Computed values

MoGeSi [I4mm]
functional: DFT-LDA
density of electronic states g(E) within roughly 0.4 eV on either side of the Fermi level: 0.199 states/eV per atom

theta-alumina, (100) slab, 11.6 Å thick
functional: BLYP
IP: 6.77 eV

Ga3AlN3P [P3m1], Si-for-Ga substitution (site 1 of 3), 16.7% Si doping
functional: DFT (PBEsol)
density of electronic states g(E) within roughly 0.4 eV on either side of the Fermi level: 0.131 states/eV per atom

TaNb [P21/m]
functional: PET-OMAD-S (machine-learned potential)
atomic volume: 17.6 Å3/atom

ordered ZnSe0.5Te0.5 [P3m1], (11-20) slab, 8.3 Å thick
functional: HSE06 hybrid DFT
CBM depth below vacuum: 3.13 eV

α-quartz GeO2 [P3221], (0001) surface, 7.7 Å film
functional: DFT (PBE)
CBM depth below vacuum: 5.60 eV

alpha-gallium fluoride
functional: HSE06@PBE
calculated maximum gap around the Fermi energy: 7.013 eV
calculated highest occupied to lowest unoccupied eigenvalue gap: 7.013 eV
expt.: band gap 9.8 eV

zircon erbium orthovanadate
functional: HSE06 hybrid DFT
calculated VBM–CBM gap: 0.00 eV

BAlN2 [Pmn21]
functional: PBE0@PBE
calculated VBM–CBM gap: 6.22 eV

CuPt-ordered InAs0.5Sb0.5, (11-20) slab, 4.5 Å thick
functional: DFT (PBEsol)
surface energy per unit area: 0.39 J/m²

orthorhombic tantalum(V) nitride
functional: DFT (PBEsol)
atomic volume: 12.7 Å3/atom
expt.: volume 12.82 Å³/atom (diffraction)

zinc-blende aluminum nitride, (110) slab, 6.2 Å thick
functional: DFT (PBE)
calculated VBM–CBM gap: 2.55 eV
expt.: bulk AlN (zincblende, F-43m): band gap 5.4 eV (298 K)

hexagonal close-packed lanthanum, (10-10) slab, 6.3 Å thick
functional: DFT (PBEsol)
density of electronic states g(E) within roughly 0.2 eV on either side of the Fermi level: 2.021 states/eV per atom

sodium nickel oxide (Na2NiO2) [P-3m1], neutral Ni vacancy, 35 atoms per supercell, pure elements as reference
functional: DFT (PBEsol)
remark: doubtful
formation enthalpy: 1.22 eV

LuOBiS2 [P4/nmm], sheet, 2 layers
functional: r2SCAN+D3(BJ)
average nearest-neighbour interatomic distance: 2.438 Å
thickness between the outermost atoms: 24.93 Å
average interlayer spacing: 13.94 Å

Sn3PtS7Se [R3m], neutral S vacancy (site 3 of 3), 24 atoms per supercell, pure elements as reference
functional: r2SCAN+rVV10
remark: doubtful: it includes the strain energy of another functional's geometry
formation enthalpy: 2.21 eV